GGA-PBEsol predicts that ZrTiNbN3 [Imm2] has a frequency of the lowest Γ-point optical mode (negative values denote imaginary frequencies) of 119.2 cm-1.

BEEF-vdW gives Hf2S3Se3Sn [P3m1] (+3% biaxial strain in the (0001) plane, other dimensions held) a theoretical E_gap of 0.40 eV.

HSE predicts that Mo2IrRh [I4/mmm] has a heat of formation of -0.29 eV per atom.

WC predicts that AuCaZn2 [R3m] has a heat of formation of -0.39 eV per atom.

optB86b-vdW gives BaIrO6Si [P312] (-1% uniaxial strain along [11-20]) a magnetic moment of 0.16 μB per atom.

evGW0@PBEsol gives β-Ga2O3 [C2/m] a theoretical smallest direct gap of 4.417 eV. Experimentally, it has a smallest direct gap of 4.9 eV (β, ARPES).

r²SCAN predicts that BGa2InSb4 [R3m] has a density of states within about 0.2 eV of the Fermi energy of 0.059 states/eV per atom.

HSE gives Ta2NbAsP2 [Amm2] (-2% uniaxial strain along [001]) a density of states within about 0.2 eV of the Fermi energy of 0.131 states/eV per atom, an elastic strain energy of 4.722 meV/atom and a tension-positive uniaxial stress of -4.940 GPa.

r²SCAN gives Zr2N [R-3m] a density of states within about 0.2 eV of the Fermi energy of 0.703 states/eV per atom, a mean Fermi velocity ⟨vF⟩ of 3.926 10⁵ m/s, an isotropically averaged Drude plasma energy of 4.618 eV, a Drude plasma frequency for light polarized in the basal plane of 4.466 eV, an intraband plasma frequency ωp (E ∥ c) of 4.908 eV and a (ρλ)_avg over directions of 10.46 10⁻¹⁶ Ω m².

AM05 gives GeMg4O8Si [I-4] a CBM effective mass of 0.39 m₀.

rMS-RPBEl gives B6Mo2W [R-3m] a heat of formation of -0.20 eV per atom.

rVV10 gives S2SeSn2Te [P3m1] a density of states within about 0.2 eV of the Fermi energy of 0.296 states/eV per atom, a Hill shear modulus of 12.50 GPa, a Young's modulus (Voigt–Reuss–Hill average) of 33.24 GPa, an elastic constant C11 of 74.64 GPa, an elastic constant C12 of 33.64 GPa and an elastic constant C13 of 20.00 GPa.

PET-MAD-S 1.6 (machine-learned potential) gives L10 VIr [P4/mmm] (remark: without LO-TO splitting) a maximum zone-center phonon frequency (no LO-TO splitting) of 214 cm-1.

BLYP gives AgAu2Sn2 [P3m1] (remark: doubtful: it relaxed to a cell whose proportions differ from the given one's by over 8%) a heat of formation of -0.08 eV per atom.

GGA-PBEsol gives Cu2HgSSe3Ti [Cm] (+4.5% shear strain between [001] and [010]) a frequency of the lowest Γ-point optical mode (negative values denote imaginary frequencies) of 33.30 cm-1.

r²SCAN gives AlGa3PSb3 [R3m] a V/N of 26.8 Å^3/atom.

LAK predicts that HfIr2Sc2 [P-3m1] (+2.25% uniaxial strain along [11-20]) has a density of states within about 0.2 eV of the Fermi energy of 0.582 states/eV per atom.

r²SCAN gives Au2MgSiTe4 [I-42m] (remark: without LO-TO splitting) a maximum zone-center phonon frequency (no LO-TO splitting) of 336 cm-1.

rVV10 gives AsP [P-3m1] (at 4 GPa) (remark: without LO-TO splitting) a maximum zone-center phonon frequency (no LO-TO splitting) of 405 cm-1.

r²SCAN gives AuLaO2 [R-3m] (remark: without LO-TO splitting) a maximum zone-center phonon frequency (no LO-TO splitting) of 638 cm-1.

GGA-PBEsol gives TiZr2Si2 [P4/mbm] a heat of formation of -0.92 eV per atom.

PET-MAD-S 1.6 (machine-learned potential) gives Ca3OSi [Imma] (+2% biaxial strain in the (001) plane) a V/N of 21.3 Å^3/atom. As measured, unstrained Ca3OSi (Pnma) has a volume of 20.98 Å³/atom (diffraction).

PET-OMat-S (machine-learned potential) gives ordered GaP0.6Sb0.4 [R3m] (+2% biaxial strain in the (11-20) plane) a V/N of 25.1 Å^3/atom.

GGA-PBEsol gives Br5Fr2MoO [I4mm] (on the lattice of Fr2MoOCl5) a frequency of the lowest Γ-point optical mode (negative values denote imaginary frequencies) of 13.69 cm-1.